Computed values

crystal & space group & case & method & volume [Å3/atom] & lab value \\
\hline
ZrTa$_2$C$_3$ (zirconium tantalum carbide) & P$\bar{3}$m1 & uniaxial strain ∥ [0001]: +2.4% & r²SCAN+SOC & 11.8 & - \\
wurtzite CdTe & - & +1% equibiaxial strain in (0001) & PET-OMat-S (machine-learned potential) & 36.9 & unstrained CdTe (F-43m): volume = 34.01 Å³/atom (diffraction) \\